{"compound": "TiTa2W3", "space_group": "P-3m1, trigonal", "method": "HSE06", "near-Fermi-level density of states (DOS, window half-width ≈ 0.2 eV) [states/eV per atom]": 0.848}
{"compound": "CaAuGe", "space_group": "P-6m2, hexagonal", "method": "HSE06", "V/N [Å^3/atom]": 21, "lab value": "CaAuGe (Pnma): volume = 20.76 Å³/atom (diffraction)"}